Calculated properties

ordered W0.25Mo0.75S2, two-dimensional crystal | PBE | ionization energy 5.9 eV
rhombohedral ordered SnTe1.5S0.5 in R-3m | LAK | density of states within about 0.4 eV of the Fermi level 0.363 states/eV per atom
tetragonal N7 Nb4 Ta3 in I4/mmm, I4/mmm order with 57% unlike pairs | PET-OMat-S (machine-learned potential) (remark: without LO-TO splitting) | top optical phonon 578 cm-1
monoclinic Ni1 Pd1 Si4 Ti2 in Pm, at 4.5 GPa | PBEsol | lattice constant a 4.699 Å | lattice constant b 3.683 Å | lattice constant c 6.217 Å | density 5.764 g/cm³ | mean distance to the nearest neighbour 2.386 Å | shortest distance from Si to its first shell of neighbours 2.341 Å
orthorhombic N3 Nb1 Zr2 in Immm | MACE-MPA-0 (machine-learned potential) | volume 12 Å³/atom
tetragonal ordered InP0.25As0.25Sb0.5 in I-4 | LDA | lattice constant a 6.205 Å | lattice constant c 12.33 Å | density 5.658 g/cm³ | mean distance to the nearest neighbour 2.616 Å
hexagonal Ca1 In2 in P63/mmc | optB88-vdW | density of states within about 0.4 eV of the Fermi level 0.196 states/eV per atom
hexagonal ordered W0.75Mo0.25Se1.5Te0.5 in P-6m2 | HSE06 | theoretical band gap 0.6 eV
monoclinic ordered Zr0.5Ti0.5VN2 in P2/m | r2SCAN (remark: doubtful) | volume 10 Å³/atom
trigonal CoCl2 (cobalt dichloride) in P-3m1 | HSE06 | theoretical band gap 4.2 eV; vs experiment: CoCl2 (R-3m): optical gap 3.35 eV (single crystal, charge-transfer absorption edge)
trigonal Au3 Rb1 Se2 in P-3m1, +3.6% biaxial strain in the (0001) plane, other dimensions held | PET-OMat-S (machine-learned potential) | energy relative to the unstrained cell 4.586 meV/atom | mean in-plane stress, positive in tension 0.555 GPa
NiAs-type cobalt arsenide | AM05 | density of states within about 0.2 eV of the Fermi level 0.665 states/eV per atom | mean Fermi velocity 4.595 10⁵ m/s
rhombohedral O1 Se1 Sr2 in R-3m | LDA | mean electron mass 0.43 m_e
monoclinic B4 Cu4 Gd2 Ni1 in C2/m | PBE+U | lattice constant a 9.774 Å | lattice constant b 5.265 Å | lattice constant c 6.454 Å | β of the conventional cell 121.2 °
ordered HfSe1.5S0.5, two-dimensional crystal, -1.6% uniaxial strain along a shortest lattice vector | PBEsol | ionization energy 5.4 eV
orthorhombic ordered Hg0.5Zn0.5S0.5Se0.5 in Pmm2, on the lattice of CdZnSSe | PBE0@PBE | theoretical band gap 1.6 eV
hcp Cu in P63/mmc, +3% uniaxial strain along [11-20] | r2SCAN | volume 12 Å³/atom; vs experiment: unstrained Cu (Fm-3m): volume 11.60 Å³/atom (diffraction)
monoclinic N3 Ta2 Zr1 in C2/m, +0.75% uniaxial strain along [001] | PBE | longest distance from Ta to its first shell of neighbours 2.248 Å | mean transverse strain -0.214 %
hexagonal Co6 Ge3 Nb1 Si3 in P6mm | MACE-MPA-0 (machine-learned potential) | lowest optical phonon at the zone centre (negative if imaginary) -61.76 cm⁻¹
tetragonal Ga1 Li1 P2 Sr1 in I-4m2 | PET-OMat-S (machine-learned potential) (remark: without LO-TO splitting) | top optical phonon 435 cm-1
rhombohedral ordered Cd0.2Zn0.8S0.8Se0.2 in R3m | PBEsol | mean electron mass 0.14 m_e
monoclinic Au3 Pd5 Sn8 in Pm, on the lattice of Au3Cu5Sn8 | PBE | density of states within about 0.4 eV of the Fermi level 0.409 states/eV per atom
trigonal C2 Hf1 Si1 in P3m1 | PBE | mean electron mass 0.62 m_e
Ti3InN4 in Pm-3m, on the lattice of Hf3InN4 | PBE | density of states within about 0.2 eV of the Fermi level 0.638 states/eV per atom | largest spin moment on one atom 0.000 μB